Computed values

| compound | space group | system | lab value | functional | result |
|---|---|---|---|---|---|
| ordered In0.875Ga0.125As | Pm | -2.25% biaxial strain in the (001) plane | - | DFT (LDA) | cell length a 7.164 Å; cell length b 4.137 Å; unit-cell parameter c 14.23 Å; D_calc 5.882 g/cc; nearest-neighbor distance averaged over all atoms 2.539 Å; shortest bond length from In to its first coordination sphere 2.562 Å |
| Fe2TiO5 | Cmc21 | +1.5% uniaxial strain along [100] | unstrained Fe2TiO5 (pseudobrookite, Cmcm): density = 4.39 g/cm³ (mineral specific gravity) | DFT-PBE | cell length a 3.794 Å; cell length b 9.945 Å; unit-cell parameter c 9.934 Å; D_calc 4.245 g/cc; nearest-neighbor distance averaged over all atoms 1.934 Å; shortest bond length from Ti to its first coordination sphere 1.889 Å |
| TiPtSi2 | Pm | - | - | DFT-PBEsol | cell length a 5.592 Å; cell length b 3.375 Å; unit-cell parameter c 12.85 Å; D_calc 8.191 g/cc; nearest-neighbor distance averaged over all atoms 2.489 Å; β (conventional cell) 90.27 ° |
| ZnAl2O4 spinel | Fd-3m | - | a = 8.1 Å (H1_1 (spinel type), diffraction), density = 4.55 g/cm³ (gahnite, given as specific gravity) | DFT-PBEsol | cell length a 8.098 Å; D_calc 4.587 g/cc; nearest-neighbor distance averaged over all atoms 1.922 Å |
| epsilon-Ni3N | - | - | a = 4.616, c = 4.298 Å (hexagonal); Ni3N (hexagonal, P6322): density = 7.66 g/cm³ | DFT-PBE | cell length a 4.616 Å; unit-cell parameter c 4.298 Å; D_calc 7.958 g/cc; nearest-neighbor distance averaged over all atoms 1.884 Å |
| AlB2-type ScB2 | P6/mmm | at 6 GPa | ScB2 (AlB2 type, P6/mmm) at ambient pressure: a = 3.146, c = 3.517 Å, density = 3.642 g/cm³ | DFT-PBE | cell length a 3.116 Å; unit-cell parameter c 3.486 Å; D_calc 3.771 g/cc; nearest-neighbor distance averaged over all atoms 2.034 Å; shortest bond length from Sc to its first coordination sphere 2.505 Å; maximum distance from Sc to its first-shell neighbors 2.505 Å |
| AgAu3O2 | R-3m | -0.75% biaxial strain in the (0001) plane | - | DFT-PBEsol | cell length a 5.951 Å; unit-cell parameter c 10.09 Å; D_calc 11.76 g/cc; nearest-neighbor distance averaged over all atoms 2.070 Å; shortest bond length from Ag to its first coordination sphere 2.291 Å; maximum distance from Ag to its first-shell neighbors 2.291 Å |
| Cs2ZnBr4 | Pnma | +0.5% uniaxial strain along [010] | Cs2ZnBr4 (Pnma): a = 10.196, b = 7.77, c = 13.517 Å (diffraction, on the paper's own axes) | DFT-r2SCAN | cell length a 10.29 Å; cell length b 7.787 Å; unit-cell parameter c 13.52 Å; D_calc 3.990 g/cc; nearest-neighbor distance averaged over all atoms 2.777 Å; shortest bond length from Zn to its first coordination sphere 2.405 Å |
| Bi2SbSe3 | P3m1 | -1% biaxial strain in the (0001) plane | - | PBE+D3(BJ) | cell length a 4.140 Å; unit-cell parameter c 22.72 Å; D_calc 7.649 g/cc; nearest-neighbor distance averaged over all atoms 2.901 Å; shortest bond length from Bi to its first coordination sphere 2.863 Å; maximum distance from Bi to its first-shell neighbors 3.063 Å |
| MoTaAs3 | C2/m | -0.5% uniaxial strain along [100] | - | DFT-PBE | cell length a 13.43 Å; cell length b 3.349 Å; unit-cell parameter c 9.752 Å; D_calc 9.111 g/cc; nearest-neighbor distance averaged over all atoms 2.561 Å; shortest bond length from Mo to its first coordination sphere 2.532 Å |
| ordered CuInSe1.5S0.5 | C2 | +0.8% uniaxial strain along [010] | - | DFT-PBE | cell length a 12.96 Å; cell length b 5.831 Å; unit-cell parameter c 5.772 Å; D_calc 5.317 g/cc; nearest-neighbor distance averaged over all atoms 2.417 Å; shortest bond length from Cu to its first coordination sphere 2.291 Å |
| ordered Sn0.5Si0.5O2 | Cmmm | +2.4% biaxial strain in the (001) plane | - | DFT-PBEsol | cell length a 6.429 Å; cell length b 6.590 Å; unit-cell parameter c 2.913 Å; D_calc 5.672 g/cc; nearest-neighbor distance averaged over all atoms 1.866 Å; shortest bond length from O to its first coordination sphere 1.818 Å |
| ordered BeSe0.75S0.25 | P-43m | -2% biaxial strain in the (111) plane | - | DFT-PBE | cell length a 5.051 Å; D_calc 3.932 g/cc; nearest-neighbor distance averaged over all atoms 2.152 Å; shortest bond length from S to its first coordination sphere 2.116 Å; maximum distance from S to its first-shell neighbors 2.147 Å; strain perpendicular to the (111) plane 0.778 % |
| InGaScAlO6 | Cm | +2.4% biaxial strain in the (001) plane | - | DFT-PBEsol | cell length a 13.16 Å; cell length b 3.245 Å; unit-cell parameter c 5.852 Å; D_calc 4.796 g/cc; nearest-neighbor distance averaged over all atoms 1.876 Å; shortest bond length from O to its first coordination sphere 1.780 Å |
| PbZnSnSe4 | I-4 | -1% uniaxial strain along [001] | - | DFT-r2SCAN | cell length a 5.697 Å; unit-cell parameter c 13.52 Å; D_calc 5.353 g/cc; nearest-neighbor distance averaged over all atoms 2.566 Å; shortest bond length from Zn to its first coordination sphere 2.491 Å; maximum distance from Zn to its first-shell neighbors 2.491 Å |
| KInClBr | P4mm | - | - | DFT-PBEsol | cell length a 3.817 Å; unit-cell parameter c 7.710 Å; D_calc 3.979 g/cc; nearest-neighbor distance averaged over all atoms 3.254 Å |
| RuNiGe2 | P4/mmm | +3% biaxial strain in the (001) plane | - | DFT-PBE | cell length a 3.145 Å; unit-cell parameter c 5.632 Å; D_calc 9.095 g/cc; nearest-neighbor distance averaged over all atoms 2.616 Å; shortest bond length from Ge to its first coordination sphere 2.600 Å; maximum distance from Ge to its first-shell neighbors 3.145 Å |
| RuCoNiSi6 | P3m1 | +3% biaxial strain in the (0001) plane | - | DFT-PBEsol | cell length a 3.926 Å; unit-cell parameter c 9.342 Å; D_calc 5.156 g/cc; nearest-neighbor distance averaged over all atoms 2.340 Å; shortest bond length from Co to its first coordination sphere 2.257 Å; maximum distance from Co to its first-shell neighbors 2.389 Å |
| ordered Ge0.3Si0.7 | Cm | +2.4% uniaxial strain along [100] | - | DFT-PBE | cell length a 20.90 Å; cell length b 3.925 Å; unit-cell parameter c 5.519 Å; D_calc 3.164 g/cc; nearest-neighbor distance averaged over all atoms 2.400 Å; shortest bond length from Si to its first coordination sphere 2.381 Å |
| CuInAl | Fmmm | - | - | DFT-PBEsol | cell length a 5.077 Å; cell length b 8.851 Å; unit-cell parameter c 9.030 Å; D_calc 6.723 g/cc; nearest-neighbor distance averaged over all atoms 2.637 Å |
| hexagonal BaTiS3 | P63/mmc | at 3 GPa | BaTiS3 (2H-BaNiO3 type, P63/mmc) at ambient pressure: a = 6.743, c = 5.832 Å | DFT-PBE | cell length a 6.640 Å; unit-cell parameter c 5.742 Å; D_calc 4.261 g/cc; nearest-neighbor distance averaged over all atoms 2.598 Å; shortest bond length from S to its first coordination sphere 2.417 Å; maximum distance from S to its first-shell neighbors 2.417 Å |
| ZrGe2SiO8 | C2 | C2 order with 100% unlike pairs | - | DFT-PBEsol | cell length a 7.389 Å; cell length b 7.338 Å; unit-cell parameter c 7.456 Å; D_calc 3.225 g/cc; nearest-neighbor distance averaged over all atoms 1.714 Å |
| Cu2CdWO4 | I4mm | at 4 GPa | - | DFT-PBEsol | cell length a 5.530 Å; unit-cell parameter c 7.582 Å; D_calc 6.981 g/cc; nearest-neighbor distance averaged over all atoms 1.983 Å; shortest bond length from W to its first coordination sphere 1.884 Å; maximum distance from W to its first-shell neighbors 1.884 Å |
| ordered Hf0.8Zr0.2C | I4/mmm | - | - | DFT-PBE | cell length a 3.296 Å; unit-cell parameter c 23.29 Å; D_calc 11.36 g/cc; nearest-neighbor distance averaged over all atoms 2.320 Å; shortest bond length from Zr to its first coordination sphere 2.330 Å; maximum distance from Zr to its first-shell neighbors 2.348 Å |
| TiGeC2 | P63mc | +0.8% biaxial strain in the (0001) plane | - | DFT (LDA) | cell length a 3.258 Å; unit-cell parameter c 10.72 Å; D_calc 4.872 g/cc; nearest-neighbor distance averaged over all atoms 1.991 Å; shortest bond length from C to its first coordination sphere 1.982 Å; maximum distance from C to its first-shell neighbors 2.040 Å |
| TaVP2 | C2 | -0.5% biaxial strain in the (001) plane | - | DFT-r2SCAN | cell length a 4.583 Å; cell length b 11.01 Å; unit-cell parameter c 7.245 Å; D_calc 8.419 g/cc; nearest-neighbor distance averaged over all atoms 2.420 Å; shortest bond length from Ta to its first coordination sphere 2.454 Å |
| rock-salt NbC | Fm-3m | at 3 GPa | NbC (B1 (rock salt), Fm-3m) at ambient pressure: density = 7.78 g/cm³; NbC (γ, fcc (rock-salt), Fm-3m) at ambient pressure: a = 4.461 Å | DFT-PBEsol | cell length a 4.430 Å; D_calc 8.018 g/cc; nearest-neighbor distance averaged over all atoms 2.215 Å; shortest bond length from C to its first coordination sphere 2.215 Å; maximum distance from C to its first-shell neighbors 2.215 Å; volume change -0.902 % |
| YSc7N8 | P2/m | -4.5% biaxial strain in the (001) plane | - | DFT-PBEsol | cell length a 5.287 Å; cell length b 3.051 Å; unit-cell parameter c 10.80 Å; D_calc 4.981 g/cc; nearest-neighbor distance averaged over all atoms 2.189 Å; shortest bond length from Y to its first coordination sphere 2.271 Å |
| ordered Ba0.5Sr0.5ZrO3 | Amm2 | -1.2% uniaxial strain along [001] | - | DFT-PBEsol | cell length a 8.318 Å; cell length b 5.899 Å; unit-cell parameter c 5.823 Å; D_calc 5.850 g/cc; nearest-neighbor distance averaged over all atoms 2.205 Å; shortest bond length from Zr to its first coordination sphere 2.053 Å |
| ordered Mg0.5Zn0.5Se | R3m | - | - | DFT-PBEsol | cell length a 4.082 Å; unit-cell parameter c 20.13 Å; D_calc 4.247 g/cc; nearest-neighbor distance averaged over all atoms 2.472 Å |
| HfZr2CrF12 | R-3m | +2.4% biaxial strain in the (0001) plane | - | DFT-PBEsol | cell length a 6.024 Å; unit-cell parameter c 27.44 Å; D_calc 3.703 g/cc; nearest-neighbor distance averaged over all atoms 2.019 Å; shortest bond length from Cr to its first coordination sphere 2.162 Å; maximum distance from Cr to its first-shell neighbors 2.162 Å |
| Na4IrO4 | I4/m | at 5 GPa | Na4IrO4 (tetragonal, I4/m) at ambient pressure: a = 7.184, c = 4.725 Å (300 K, powder XRD) | DFT-PBEsol | cell length a 6.910 Å; unit-cell parameter c 4.589 Å; D_calc 5.277 g/cc; nearest-neighbor distance averaged over all atoms 2.064 Å; shortest bond length from Na to its first coordination sphere 2.263 Å; maximum distance from Na to its first-shell neighbors 2.362 Å |